Simulation summary

According to PBE, Ge1 Hf1 O4 (space group P-42_1m, tetragonal) has a bulk modulus of 202 GPa. In the lab, Ge1 Hf1 O4 (I41/a) shows a bulk modulus of 242 GPa (high-pressure angle-dispersive powder X-ray diffraction).

At the EAM (force field) level, Al6 Ta1 Ti1 (space group Cmmm, orthorhombic) shows a bulk modulus of 96 GPa.